Calculated properties

Within r2SCAN, Ag3Ga [P63/mmc, hexagonal] is found to have a formation energy per atom of 0.0 eV per atom.
BaIn2O2S2 [P-3m1, trigonal] was studied in r2SCAN, where its mass density equals 4.27 g/cc and its E_coh equals 4.24 eV per atom.
Li9Fe5O14 [P1, triclinic] was studied in r²SCANh, where its r2SCANh band gap equals 1.15 eV.
Within r2SCAN, WCoB [P-62m, hexagonal] (non-spin-polarized) is found to have a mass density of 13.83 g/cc, an E_coh of 6.56 eV per atom and a density of states at the Fermi energy of 0.65 per eV per atom. Experimentally, WCoB (Pnma) has a density of 13.69 g/cm³.
Within r²SCAN+rVV10, RbAlSe2 [C2/c] is found to have a mass density of 3.65 g/cc, a signed distance to the hull of all other phases (positive above) of 21 meV/atom and an E_coh of 3.83 eV per atom.
NaAu2P3 [C2/c, monoclinic] was studied in r²SCAN+rVV10, where its mass density equals 7.27 g/cc, its signed distance to the hull of all other phases (positive above) equals -29 meV/atom and its E_coh equals 3.55 eV per atom.
Within PBE, RbSrBi [P4/nmm, tetragonal] is found to have a mean atomic volume of 49 Å³/atom.
chalcopyrite MgSiP2 [I-42d, tetragonal] was studied in r²SCANh, where its mean atomic volume equals 21 Å³/atom. In the lab, it shows a volume of 20.65 Å³/atom (diffraction).
Within r²SCAN+rVV10, PbSnS2 [Cm, monoclinic] is found to have a mass density of 6.42 g/cc, a signed distance to the hull of all other phases (positive above) of 9 meV/atom and an E_coh of 3.77 eV per atom. As measured, PbSnS2 (teallite, Pnma) has a density of 6.36 g/cm³ (measured specific gravity).
eldfellite (NaFe(SO4)2) was studied in r²SCAN+U, where its magnetic moment per atom equals 0.0 μB per atom.
Within HSE06, NaBa2Lu5O10 [P21/c, monoclinic] is found to have a magnetic moment per atom of 0.0 μB per atom.
FeNiSi2 [P21, monoclinic] was studied in r2SCAN, where its mass density equals 6.59 g/cc, its signed distance to the hull of all other phases (positive above) equals -15 meV/atom, its E_coh equals 5.05 eV per atom and its density of states at the Fermi energy equals 0.10 per eV per atom.
Ce2B3C2 [Cmmm, orthorhombic] was studied in PBE, where its magnetic moment per atom equals 0.0 μB per atom.
Within PBE, CePt2Al2 [P4/nmm, tetragonal] is found to have a formation energy per atom of -1.1 eV per atom.
Na2Ni5Co2O14 [P-3, trigonal] was studied in r²SCAN+rVV10, where its mass density equals 5.02 g/cc, its signed distance to the hull of all other phases (positive above) equals 63 meV/atom and its E_coh equals 4.50 eV per atom.
TiICl2 [C2/m, monoclinic] was studied in r²SCAN+rVV10, where its mass density equals 3.63 g/cc, its signed distance to the hull of all other phases (positive above) equals 3 meV/atom and its E_coh equals 3.89 eV per atom.